Relaxed structures from a DFT study of Sn on La's site in La2O3 (Ia-3)

They can include metastable forms and reference structures, such as a clean host or a free molecule. Learned potentials proposed many of the starting structures, and made any amorphous part.

A periodic cell (La31O48Sn, charge -2, atomic moments summing to 0.4 μB), relaxed in r2SCAN with forces of up to 0.15 eV/Å left:
80
Lattice="0 0 -11.3787 0 11.3787 0 11.3787 0 0" pbc="T T T"
La 2.799 3.107 -11.352
La 0.012 5.677 -11.376
La 8.547 8.217 -11.351
La 2.885 8.812 -11.363
Sn 0.419 0.057 -11.297
O 7.251 4.215 -10.252
O 4.151 1.454 -10.241
O 1.607 7.116 -10.223
O 1.171 4.141 -9.894
O 6.831 7.234 -9.914
O 9.53 9.725 -9.916
O 4.553 9.767 -9.914
O 7.102 1.114 -9.808
O 4.221 4.505 -9.788
O 9.917 6.761 -9.792
O 1.504 10.043 -9.751
O 9.896 1.905 -9.715
La 5.704 2.817 -8.891
La 11.322 8.52 -8.865
La 3.125 0.014 -8.596
La 8.87 0.048 -8.544
La 8.211 5.638 -8.545
La 2.525 5.689 -8.537
La 0.013 2.807 -8.241
La 5.723 8.537 -8.204
O 4.255 6.848 -7.281
O 7.16 10.231 -7.262
O 1.488 1.125 -7.242
O 4.525 1.577 -7.188
O 6.86 4.075 -7.151
O 9.931 4.544 -7.247
O 1.169 7.274 -7.149
O 10.271 9.789 -7.089
O 4.098 9.912 -6.863
O 1.617 4.242 -6.835
O 7.308 7.137 -6.85
O 9.836 1.468 -6.744
La 0.015 0 -5.67
La 2.856 2.508 -5.714
La 8.563 3.177 -5.669
La 0.011 5.705 -5.691
La 5.709 5.678 -5.699
La 2.854 8.195 -5.698
La 8.563 8.871 -5.692
La 5.695 11.374 -5.717
O 7.26 1.459 -4.558
O 4.114 4.226 -4.544
O 9.821 7.183 -4.508
O 1.605 9.887 -4.519
O 1.2 1.591 -4.265
O 6.846 9.769 -4.258
O 10.247 4.148 -4.236
O 4.544 7.26 -4.244
O 4.251 1.159 -4.138
O 7.166 4.54 -4.096
O 1.468 6.864 -4.078
O 9.927 10.203 -4.087
La 5.69 2.836 -3.186
La 0.013 8.575 -3.114
La 2.578 11.351 -2.878
La 8.223 0.011 -2.84
La 3.181 5.667 -2.845
La 8.889 5.708 -2.837
La 0.022 2.85 -2.557
La 5.721 8.515 -2.532
O 9.734 1.465 -1.9
O 1.49 4.545 -1.565
O 7.152 6.819 -1.595
O 4.275 10.176 -1.613
O 6.763 1.543 -1.49
O 4.521 4.078 -1.465
O 10.247 7.295 -1.455
O 1.294 9.827 -1.409
O 1.703 1.474 -1.337
O 9.8 4.293 -1.153
O 4.118 7.121 -1.181
O 7.285 9.884 -1.171
La 8.546 2.511 -0.059
La 5.686 5.655 -0.009
La 5.709 11.354 -0.011

A periodic cell (La31O48Sn, charge -3), relaxed in r2SCAN with forces of up to 0.11 eV/Å left:
80
Lattice="0 0 -11.3787 0 11.3787 0 11.3787 0 0" pbc="T T T"
La 2.798 3.123 -11.334
Sn 0.498 0.474 -10.936
O 4.187 1.48 -10.256
O 7.248 4.21 -10.28
O 1.592 7.149 -10.242
O 1.16 4.208 -9.911
O 6.81 7.228 -9.944
O 9.387 9.668 -9.852
O 4.573 9.804 -9.923
O 7.105 1.133 -9.827
O 4.227 4.521 -9.792
O 9.921 6.775 -9.825
O 1.534 10.088 -9.762
O 9.884 1.926 -9.748
La 5.706 2.823 -8.902
La 11.313 8.573 -8.915
La 3.125 0.062 -8.611
La 8.829 0.055 -8.556
La 8.215 5.645 -8.586
La 2.511 5.712 -8.567
La 0.051 2.813 -8.278
La 5.717 8.559 -8.239
O 9.903 4.558 -7.275
O 4.253 6.859 -7.309
O 7.143 10.251 -7.267
O 1.493 1.139 -7.206
O 4.525 1.61 -7.179
O 6.863 4.091 -7.17
O 1.143 7.291 -7.203
O 10.268 9.806 -7.11
O 1.628 4.25 -6.862
O 7.296 7.142 -6.885
O 4.106 9.903 -6.874
O 9.823 1.476 -6.787
La 11.371 5.698 -5.751
La 11.375 0.015 -5.682
La 2.834 2.505 -5.703
La 8.57 3.17 -5.693
La 5.701 5.687 -5.72
La 2.834 8.206 -5.742
La 8.555 8.876 -5.724
La 5.662 11.37 -5.723
O 7.234 1.462 -4.601
O 4.105 4.237 -4.554
O 9.77 7.142 -4.578
O 1.587 9.905 -4.628
O 10.255 4.146 -4.262
O 4.533 7.269 -4.266
O 6.831 9.758 -4.285
O 1.184 1.587 -4.244
O 1.465 6.812 -4.166
O 4.217 1.139 -4.14
O 7.153 4.531 -4.125
O 9.903 10.203 -4.116
La 5.667 2.823 -3.203
La 0.02 8.527 -3.188
La 8.21 0.014 -2.886
La 3.168 5.691 -2.855
La 8.876 5.701 -2.865
La 2.527 11.294 -2.856
La 0.019 2.847 -2.573
La 5.71 8.526 -2.549
O 9.65 1.554 -2.025
O 1.534 9.417 -1.73
O 1.486 4.548 -1.585
O 7.139 6.818 -1.634
O 4.314 10.218 -1.628
O 6.75 1.551 -1.512
O 4.532 4.095 -1.504
O 10.211 7.294 -1.501
O 1.726 1.457 -1.296
O 9.798 4.315 -1.161
O 4.142 7.118 -1.185
O 7.295 9.888 -1.206
La 8.538 2.522 -0.104
La 0.014 5.712 -0.032
La 5.684 5.65 -0.039
La 8.523 8.211 -0.002
La 2.874 8.816 -0.019
La 5.712 11.359 -0.023

A periodic cell (La31O48Sn, charge -1), relaxed in r2SCAN:
80
Lattice="0 0 -11.3787 0 11.3787 0 11.3787 0 0" pbc="T T T"
La 2.823 8.876 -11.373
O 4.108 1.467 -10.217
O 7.269 4.228 -10.226
O 1.581 7.14 -10.227
O 9.724 9.868 -10.159
O 10.156 1.653 -9.871
O 1.162 4.109 -9.914
O 6.845 7.269 -9.918
O 4.549 9.801 -9.911
O 7.139 1.154 -9.8
O 4.232 4.536 -9.789
O 9.907 6.829 -9.805
O 1.509 10.156 -9.729
La 5.692 2.841 -8.872
La 11.369 8.555 -8.88
La 8.875 0.009 -8.557
La 2.508 5.692 -8.539
La 8.206 5.682 -8.544
La 3.166 11.377 -8.541
La 11.376 2.839 -8.214
La 5.694 8.541 -8.209
O 1.466 1.164 -7.272
O 9.914 4.532 -7.271
O 4.228 6.85 -7.278
O 7.15 10.222 -7.273
O 6.848 4.105 -7.151
O 1.155 7.27 -7.154
O 4.535 1.592 -7.148
O 10.223 9.796 -7.142
O 7.274 7.149 -6.853
O 9.8 1.469 -6.83
O 1.592 4.232 -6.845
O 4.109 9.915 -6.849
La -0.001 0 -5.692
La 5.689 0 -5.692
La 2.841 2.508 -5.687
La 8.539 3.172 -5.685
La 5.688 5.69 -5.691
La 11.377 5.689 -5.691
La 2.836 8.206 -5.699
La 8.535 8.87 -5.695
O 1.576 9.908 -4.552
O 7.267 1.463 -4.534
O 4.103 4.229 -4.531
O 9.785 7.146 -4.538
O 1.153 1.581 -4.24
O 10.221 4.108 -4.229
O 4.527 7.275 -4.232
O 6.841 9.786 -4.234
O 4.227 1.155 -4.11
O 7.148 4.529 -4.106
O 1.462 6.846 -4.112
O 9.911 10.213 -4.111
La 5.682 2.838 -3.175
La 0 8.538 -3.169
La 8.211 0.001 -2.843
La 3.172 5.694 -2.84
La 8.869 5.686 -2.845
La 2.5 11.37 -2.827
La 0.007 2.823 -2.504
La 5.685 8.535 -2.511
O 9.867 1.222 -1.656
O 1.469 4.55 -1.58
O 7.146 6.842 -1.595
O 4.237 10.223 -1.586
O 6.827 1.576 -1.473
O 4.531 4.109 -1.465
O 10.213 7.27 -1.469
O 1.222 9.724 -1.513
O 1.653 1.51 -1.225
O 9.794 4.239 -1.157
O 4.106 7.151 -1.159
O 7.268 9.912 -1.168
Sn 0 0 -0.003
La 5.687 -0.001 -0.003
La 8.555 2.502 -0.011
La 2.837 3.168 -0.002
La 5.688 5.69 -0.004
La 11.377 5.688 -0.003
La 8.537 8.212 -0.001

A periodic cell (La31O48Sn, charge -2, atomic moments summing to 0.5 μB), relaxed in r2SCAN with forces of up to 0.13 eV/Å left:
80
Lattice="0 0 -11.3787 0 11.3787 0 11.3787 0 0" pbc="T T T"
La 8.572 8.258 -11.373
La 2.852 8.844 -11.351
O 4.104 1.467 -10.227
O 7.252 4.239 -10.224
O 1.59 7.102 -10.224
O 9.656 9.834 -10.003
O 1.154 4.107 -9.912
O 6.848 7.274 -9.919
O 4.572 9.803 -9.905
O 7.101 1.156 -9.79
O 10.001 1.72 -9.836
O 4.22 4.526 -9.793
O 9.904 6.808 -9.806
O 1.544 10.003 -9.66
La 5.676 2.835 -8.876
La 11.35 8.529 -8.843
La 3.124 11.368 -8.575
La 8.842 0.028 -8.529
La 2.507 5.678 -8.544
La 8.204 5.677 -8.547
La 11.368 2.805 -8.257
La 5.698 8.545 -8.204
O 1.466 1.153 -7.275
O 9.919 4.531 -7.28
O 4.234 6.845 -7.283
O 7.14 10.221 -7.255
O 4.525 1.588 -7.162
O 6.843 4.096 -7.151
O 1.155 7.25 -7.143
O 10.22 9.787 -7.1
O 1.587 4.219 -6.855
O 7.282 7.145 -6.851
O 9.8 1.476 -6.809
O 4.099 9.917 -6.848
La 0.001 0.001 -5.695
La 5.689 0 -5.694
La 2.836 2.505 -5.705
La 8.542 3.18 -5.684
La 5.69 5.689 -5.69
La 11.377 5.688 -5.69
La 2.83 8.202 -5.704
La 8.536 8.871 -5.678
O 1.575 9.904 -4.572
O 7.277 1.461 -4.533
O 4.092 4.232 -4.538
O 9.791 7.162 -4.531
O 1.156 1.59 -4.279
O 10.219 4.125 -4.241
O 4.528 7.283 -4.238
O 6.849 9.794 -4.219
O 4.237 1.155 -4.13
O 7.143 4.53 -4.098
O 1.46 6.848 -4.104
O 9.912 10.228 -4.115
La 5.674 2.834 -3.181
La 0.007 8.573 -3.123
La 2.537 11.35 -2.85
La 8.256 0.007 -2.806
La 3.176 5.699 -2.838
La 8.87 5.703 -2.845
La 0.029 2.853 -2.538
La 5.702 8.535 -2.509
O 9.834 1.377 -1.725
O 1.475 4.571 -1.579
O 7.161 6.849 -1.586
O 4.28 10.22 -1.594
O 6.805 1.575 -1.48
O 4.529 4.101 -1.465
O 10.225 7.266 -1.468
O 1.376 9.657 -1.546
O 1.72 1.545 -1.378
O 9.783 4.28 -1.16
O 4.122 7.141 -1.161
O 7.265 9.913 -1.154
La 5.686 0.003 0
La 8.526 2.535 -0.031
La 2.805 3.125 -0.012
La 0.001 5.686 -0.001
La 5.685 5.689 -0.004
Sn 11.372 11.372 -0.007

A periodic cell (La31O48Sn, atomic moments summing to 0.8 μB), relaxed in r2SCAN with forces of up to 0.14 eV/Å left:
80
Lattice="0 0 -11.3787 0 11.3787 0 11.3787 0 0" pbc="T T T"
Sn 0.019 0.021 -11.358
La 5.71 0.006 -11.368
La 8.58 2.478 -11.375
La 0.01 5.709 -11.374
La 2.835 3.164 -11.341
O 4.141 1.478 -10.206
O 7.303 4.226 -10.217
O 1.592 7.205 -10.207
O 9.772 9.898 -10.197
O 10.412 1.468 -10.008
O 1.175 4.143 -9.901
O 6.856 7.282 -9.92
O 4.501 9.818 -9.905
O 1.37 10.412 -9.911
O 7.205 1.173 -9.786
O 4.226 4.529 -9.787
O 9.937 6.871 -9.784
La 5.717 2.857 -8.863
La 0.004 8.581 -8.9
La 3.163 0.039 -8.545
La 2.518 5.719 -8.522
La 8.219 5.702 -8.531
La 8.903 11.362 -8.546
La 0.037 2.835 -8.215
La 5.688 8.545 -8.204
O 9.933 4.516 -7.285
O 4.231 6.863 -7.264
O 7.162 10.229 -7.282
O 1.476 1.174 -7.237
O 4.528 1.592 -7.153
O 1.161 7.3 -7.154
O 10.244 9.805 -7.151
O 6.863 4.113 -7.15
O 9.814 1.474 -6.876
O 1.592 4.227 -6.85
O 7.275 7.16 -6.853
O 4.09 9.933 -6.863
La 0.005 0.011 -5.671
La 5.686 0 -5.679
La 2.857 2.516 -5.662
La 8.544 3.176 -5.689
La 5.697 5.696 -5.682
La 11.377 5.7 -5.691
La 2.845 8.217 -5.677
La 8.54 8.865 -5.696
O 7.284 1.458 -4.522
O 4.112 4.23 -4.516
O 9.783 7.148 -4.526
O 1.596 9.937 -4.507
O 1.173 1.591 -4.174
O 10.227 4.097 -4.215
O 4.526 7.274 -4.22
O 6.854 9.785 -4.231
O 4.226 1.162 -4.078
O 7.159 4.526 -4.104
O 1.456 6.856 -4.096
O 9.916 10.222 -4.121
La 5.701 2.847 -3.161
La 11.367 8.55 -3.153
La 2.48 0.003 -2.797
La 3.173 5.691 -2.834
La 8.864 5.684 -2.839
La 8.227 11.368 -2.827
La 11.365 2.834 -2.477
La 5.684 8.54 -2.513
O 9.902 1.181 -1.606
O 1.473 4.503 -1.562
O 7.147 6.853 -1.593
O 4.23 10.245 -1.573
O 10.22 7.26 -1.463
O 1.181 9.772 -1.481
O 6.872 1.595 -1.444
O 4.515 4.094 -1.448
O 4.095 7.164 -1.15
O 7.26 9.915 -1.157
O 9.803 4.228 -1.135
O 1.466 1.371 -0.966
La 5.698 5.687 0
La 8.55 8.226 -0.01
La 2.832 8.904 -0.018

A periodic cell (La31O48Sn, charge -1), relaxed in r2SCAN with forces of up to 0.15 eV/Å left:
80
Lattice="0 0 -11.3787 0 11.3787 0 11.3787 0 0" pbc="T T T"
La 5.703 0.016 -11.377
La 2.828 3.156 -11.358
La 0.019 5.726 -11.371
La 5.698 5.676 -11.375
La 8.542 8.22 -11.355
O 4.119 1.477 -10.2
O 7.292 4.224 -10.219
O 1.602 7.187 -10.187
O 10.359 1.478 -10.01
O 1.179 4.122 -9.907
O 6.836 7.255 -9.909
O 9.56 9.734 -9.924
O 4.543 9.829 -9.888
O 1.374 10.351 -9.899
O 7.183 1.18 -9.794
O 4.231 4.517 -9.786
O 9.942 6.808 -9.775
La 5.713 2.845 -8.856
La 11.355 8.577 -8.869
La 3.157 0.018 -8.55
La 2.523 5.704 -8.529
La 8.214 5.682 -8.535
La 8.868 11.376 -8.514
La 0.02 2.83 -8.223
La 5.706 8.548 -8.202
O 1.474 1.179 -7.254
O 9.925 4.514 -7.285
O 4.246 6.853 -7.27
O 1.163 7.285 -7.151
O 7.145 10.231 -7.245
O 4.522 1.592 -7.148
O 6.854 4.106 -7.131
O 10.266 9.812 -7.081
O 1.595 4.225 -6.855
O 4.091 9.924 -6.862
O 9.819 1.497 -6.842
O 7.293 7.16 -6.844
La 0.006 0.025 -5.656
La 5.678 0 -5.676
La 2.852 2.521 -5.667
La 8.548 3.181 -5.669
La 0.001 5.698 -5.702
La 5.703 5.706 -5.68
La 2.843 8.214 -5.691
La 8.548 8.88 -5.672
O 1.603 9.943 -4.572
O 7.263 1.465 -4.544
O 4.112 4.245 -4.524
O 9.789 7.154 -4.542
O 1.19 1.6 -4.186
O 10.222 4.147 -4.224
O 4.534 7.288 -4.219
O 6.842 9.784 -4.229
O 4.231 1.16 -4.083
O 7.156 4.543 -4.088
O 1.465 6.834 -4.118
O 9.922 10.234 -4.088
La 5.692 2.844 -3.166
La 0.021 8.546 -3.162
La 8.217 0.015 -2.833
La 3.178 5.7 -2.831
La 8.87 5.726 -2.834
La 2.505 11.35 -2.799
La 11.374 2.872 -2.507
La 5.706 8.548 -2.502
O 9.738 1.449 -1.822
O 1.494 4.539 -1.553
O 7.144 6.847 -1.585
O 1.456 9.551 -1.642
O 4.289 10.255 -1.577
O 4.516 4.09 -1.455
O 10.235 7.298 -1.458
O 6.812 1.604 -1.441
O 9.8 4.308 -1.119
O 4.133 7.145 -1.149
O 7.285 9.923 -1.141
O 1.477 1.373 -1.029
La 8.583 2.509 -0.03
La 2.87 8.866 -0.001
Sn 11.372 11.37 -0.009

A periodic cell (La63O96Sn, charge +1), relaxed in r2SCAN:
160
Lattice="-11.3787 -11.3787 0 -11.3787 0 -11.3787 0 -11.3787 -11.3787" pbc="T T T"
O -12.793 -12.728 -21.853
O -15.891 -15.464 -21.306
O -18.54 -18.235 -21.173
La -13.832 -11.413 -19.956
La -14.544 -17.048 -19.916
La -17.067 -14.221 -19.586
La -11.339 -8.554 -19.607
O -15.578 -12.533 -18.68
O -18.534 -15.899 -18.642
O -12.532 -12.968 -18.596
O -9.909 -10.216 -18.63
O -18.235 -21.172 -18.54
O -15.899 -18.641 -18.534
O -12.972 -9.929 -18.315
O -21.172 -18.54 -18.235
O -15.484 -15.6 -18.235
La -14.221 -19.585 -17.067
La -17.066 -17.066 -17.066
La -14.222 -13.894 -17.084
La -11.376 -11.377 -17.068
La -8.527 -8.861 -17.057
La -19.916 -14.544 -17.049
O -15.464 -21.305 -15.891
O -18.641 -18.534 -15.899
O -12.971 -15.615 -15.911
O -9.809 -12.841 -15.917
O -15.48 -9.922 -15.913
O -12.532 -18.681 -15.579
O -18.234 -15.484 -15.601
O -15.91 -12.972 -15.615
O -10.229 -9.802 -15.606
O -12.539 -7.282 -15.614
O -15.6 -18.235 -15.485
O -21.305 -15.891 -15.464
O -9.922 -15.913 -15.481
O -12.845 -12.538 -15.507
O -7.144 -10.218 -15.476
La -11.383 -14.227 -14.558
La -17.048 -19.915 -14.544
La -19.585 -17.067 -14.221
La -13.894 -17.084 -14.223
La -14.556 -11.383 -14.227
La -8.868 -11.379 -14.224
La -3.15 -11.417 -14.204
La -13.895 -5.701 -14.23
La -17.083 -14.222 -13.894
La -5.701 -14.229 -13.897
La -11.379 -8.534 -13.889
La -11.413 -19.956 -13.833
O -9.929 -18.316 -12.972
O -15.615 -15.911 -12.972
O -18.595 -12.531 -12.968
O -7.152 -12.527 -12.957
O -12.844 -10.222 -12.966
O -9.917 -6.842 -12.949
O -12.728 -21.852 -12.793
O -12.538 -15.508 -12.846
O -10.221 -12.967 -12.845
O -15.916 -9.809 -12.84
O -4.441 -9.785 -12.828
O -6.846 -7.277 -12.835
O -12.541 -4.128 -12.848
O -21.852 -12.793 -12.729
O -12.968 -18.596 -12.533
O -18.68 -15.578 -12.532
O -7.281 -15.614 -12.54
O -15.507 -12.845 -12.539
O -4.128 -12.847 -12.542
O -9.791 -9.914 -12.536
O -12.955 -7.152 -12.528
La -11.377 -17.068 -11.377
La -14.226 -14.558 -11.384
La -8.533 -13.89 -11.38
La -19.955 -13.832 -11.414
La -17.067 -11.377 -11.377
La -11.38 -11.381 -11.38
La -5.689 -11.38 -11.381
La -14.223 -8.868 -11.377
La -8.532 -8.201 -11.374
La -11.38 -5.689 -11.382
La -5.69 -5.689 -11.379
La -14.204 -3.15 -11.419
La -8.554 -19.607 -11.34
La -2.8 -8.924 -11.342
O -9.801 -15.605 -10.23
O -12.967 -12.846 -10.222
O -18.629 -9.91 -10.216
O -7.25 -9.912 -10.22
O -4.078 -7.179 -10.225
O -15.476 -7.144 -10.218
O -9.789 -4.161 -10.226
O -0.904 -9.965 -10.029
O -10.029 -0.905 -9.965
O -10.216 -18.629 -9.91
O -15.912 -15.48 -9.922
O -18.314 -12.972 -9.929
O -6.841 -12.948 -9.918
O -12.535 -9.792 -9.913
O -10.22 -7.25 -9.913
O -12.84 -15.917 -9.81
O -9.913 -12.537 -9.792
O -15.605 -10.23 -9.8
O -4.162 -10.226 -9.789
O -7.143 -6.847 -9.786
O -12.829 -4.442 -9.787
La -11.378 -14.224 -8.868
La -17.057 -8.527 -8.861
La -5.674 -8.535 -8.864
La -11.344 -2.802 -8.926
La -19.606 -11.34 -8.554
La -8.861 -17.057 -8.528
La -13.889 -11.38 -8.534
La -8.2 -11.373 -8.533
La -8.863 -5.674 -8.536
La -3.172 -5.691 -8.537
La -11.372 -8.533 -8.201
La -5.707 -2.841 -8.213
O -15.612 -12.539 -7.281
O -9.912 -10.221 -7.251
O -1.452 -6.866 -7.295
O -12.835 -6.847 -7.278
O -7.156 -4.523 -7.274
O -12.527 -12.956 -7.152
O -4.523 -7.273 -7.157
O -10.225 -4.078 -7.18
O -10.217 -15.476 -7.144
O -6.847 -9.786 -7.144
O -4.115 -4.224 -6.858
O -7.293 -1.452 -6.866
O -7.277 -12.835 -6.847
O -12.948 -9.918 -6.841
O -9.785 -7.145 -6.848
La -14.229 -13.896 -5.701
La -11.38 -11.38 -5.69
La -5.689 -11.379 -5.691
La -8.534 -8.864 -5.674
La -2.842 -8.213 -5.71
La -11.378 -5.691 -5.69
La -5.691 -5.691 -5.691
La 0 -5.689 -5.69
La -8.536 -3.173 -5.691
La -5.689 0.001 -5.689
O -7.273 -7.158 -4.523
O -1.584 -4.218 -4.523
O -9.785 -12.829 -4.443
O -10.225 -9.79 -4.162
O -6.857 -4.116 -4.224
O -4.522 -1.584 -4.218
O -12.847 -12.541 -4.128
O -7.178 -10.226 -4.078
O -4.223 -6.858 -4.117
La -11.417 -14.204 -3.151
La -5.69 -8.537 -3.173
La -8.924 -11.344 -2.802
La -8.213 -5.71 -2.842
O -4.217 -4.522 -1.586
O -6.866 -7.294 -1.452
O -9.964 -10.03 -0.905
La -5.688 -5.69 -0.001
Sn 0 0 0

A periodic cell (La63O96Sn, charge -1), relaxed in r2SCAN:
160
Lattice="-11.3787 -11.3787 0 -11.3787 0 -11.3787 0 -11.3787 -11.3787" pbc="T T T"
La -17.084 -17.079 -22.75
O -15.936 -15.516 -21.284
O -13.236 -13.044 -21.304
O -18.54 -18.251 -21.161
La -14.553 -17.075 -19.905
La -13.892 -11.325 -19.93
La -17.037 -14.207 -19.576
La -11.407 -8.524 -19.578
O -9.912 -10.227 -18.654
O -18.509 -15.895 -18.645
O -15.599 -12.51 -18.616
O -18.248 -21.185 -18.546
O -15.909 -18.659 -18.511
O -12.477 -12.949 -18.471
O -21.156 -18.503 -18.198
O -15.463 -15.596 -18.217
O -12.936 -9.895 -18.135
La -17.055 -17.062 -17.059
La -11.391 -17.039 -17.078
La -19.9 -14.545 -17.065
La -14.201 -13.865 -17.067
La -11.376 -11.365 -17.053
La -5.716 -11.391 -17.073
La -8.542 -8.859 -17.069
La -11.373 -5.683 -17.056
La -14.22 -19.585 -17.033
O -15.53 -21.301 -15.945
O -18.652 -18.522 -15.914
O -12.96 -15.582 -15.898
O -9.771 -12.842 -15.878
O -15.484 -9.9 -15.887
O -12.518 -18.609 -15.607
O -18.217 -15.478 -15.603
O -15.898 -12.949 -15.595
O -10.205 -9.771 -15.586
O -12.538 -7.257 -15.584
O -15.597 -18.224 -15.466
O -21.295 -15.888 -15.469
O -9.919 -15.914 -15.479
O -7.166 -10.221 -15.493
O -12.836 -12.526 -15.449
La -17.079 -19.921 -14.553
La -11.373 -14.212 -14.541
La -19.583 -17.065 -14.228
La -13.881 -17.051 -14.208
La -14.547 -11.368 -14.213
La -8.86 -11.373 -14.209
La -3.198 -11.366 -14.231
La -13.899 -5.68 -14.207
La -11.397 -19.896 -13.912
La -17.045 -14.22 -13.899
La -5.698 -14.232 -13.891
La -11.378 -8.526 -13.885
O -13.066 -21.28 -13.309
O -15.595 -15.896 -12.959
O -7.173 -12.561 -12.965
O -18.501 -12.536 -12.973
O -9.913 -6.844 -12.966
O -9.891 -18.232 -12.918
O -21.517 -12.993 -12.869
O -12.842 -10.209 -12.947
O -4.635 -9.833 -12.854
O -12.526 -15.456 -12.827
O -10.226 -12.953 -12.823
O -15.908 -9.787 -12.827
O -6.859 -7.263 -12.848
O -12.534 -4.091 -12.834
O -18.64 -15.601 -12.551
O -12.948 -18.454 -12.509
O -7.292 -15.617 -12.532
O -4.128 -12.862 -12.539
O -15.47 -12.836 -12.526
O -9.802 -9.908 -12.523
O -12.968 -7.145 -12.526
Sn -22.516 -11.55 -11.56
La -17.061 -17.076 -11.384
La -11.373 -17.068 -11.363
La -14.216 -14.551 -11.364
La -19.871 -13.914 -11.383
La -8.537 -13.898 -11.366
La -17.059 -11.377 -11.374
La -11.376 -11.374 -11.364
La -5.693 -11.385 -11.377
La -14.221 -8.858 -11.366
La -2.828 -8.866 -11.419
La -8.536 -8.197 -11.375
La -11.379 -5.675 -11.375
La -14.245 -3.165 -11.351
La -8.556 -19.6 -11.35
O -9.787 -15.595 -10.19
O -12.966 -12.836 -10.203
O -18.638 -9.92 -10.213
O -7.308 -9.915 -10.209
O -15.493 -7.163 -10.208
O -4.134 -7.15 -10.244
O -9.791 -4.198 -10.223
O -10.201 -18.636 -9.893
O -15.915 -15.485 -9.913
O -18.232 -12.966 -9.915
O -6.867 -12.981 -9.896
O -12.539 -9.787 -9.9
O -10.223 -7.267 -9.91
O -9.95 -1.076 -9.944
O -12.844 -15.902 -9.775
O -9.922 -12.533 -9.779
O -15.601 -10.224 -9.785
O -4.287 -10.243 -9.805
O -1.392 -9.534 -9.754
O -7.163 -6.835 -9.798
O -12.823 -4.591 -9.78
La -17.066 -8.542 -8.851
La -5.691 -8.541 -8.882
La -11.437 -2.803 -8.884
La -11.378 -14.223 -8.848
La -19.607 -11.362 -8.553
La -8.851 -17.064 -8.516
La -13.892 -11.375 -8.519
La -8.204 -11.381 -8.524
La -8.879 -5.671 -8.536
La -3.178 -5.715 -8.543
La -11.382 -8.525 -8.192
La -5.694 -2.853 -8.204
O -15.612 -12.545 -7.282
O -9.92 -10.214 -7.266
O -12.85 -6.856 -7.258
O -7.159 -4.532 -7.271
O -6.853 -9.786 -7.15
O -4.534 -7.283 -7.156
O -1.467 -6.813 -7.24
O -10.23 -4.083 -7.163
O -10.209 -15.469 -7.137
O -12.539 -12.956 -7.143
O -4.107 -4.238 -6.855
O -7.306 -1.466 -6.877
O -7.26 -12.836 -6.83
O -12.962 -9.911 -6.83
O -9.797 -7.139 -6.845
La -14.233 -13.898 -5.69
La -11.386 -11.371 -5.672
La -5.671 -11.361 -5.692
La -8.533 -8.854 -5.693
La -2.838 -8.194 -5.675
La -5.693 -5.691 -5.69
La -8.544 -3.173 -5.687
O -9.792 -12.835 -4.532
O -7.273 -7.154 -4.524
O -1.587 -4.218 -4.518
O -4.565 -1.615 -4.256
O -10.192 -9.798 -4.219
O -6.861 -4.116 -4.228
O -12.852 -12.548 -4.115
O -7.146 -10.207 -4.102
O -4.232 -6.837 -4.095
La -11.399 -14.218 -3.175
La -5.688 -8.524 -3.164
La -8.83 -11.382 -2.872
La -8.214 -5.699 -2.837
O -4.255 -4.559 -1.587
O -6.868 -7.298 -1.448
O -9.806 -10.037 -1.095
